Computed values

LDA predicts that zinc-blende InSb (ε_[110] = +3.6%, uniaxial) (remark: doubtful: the gap is so narrow that the bands may be crossed or inverted) has a theoretical band gap of 0.0 eV. Measurements on unstrained InSb (zinc blende, F-43m) find a band gap of 0.23 eV (literature experimental data extrapolated to 0 K).

HSE predicts that GeO₂ (Ibam, no. 72) has a theoretical lowest direct bandgap of 5.390 eV. As measured, GeO2 (rutile, P42/mnm) has an optical gap of 5.35 eV (direct-allowed transition).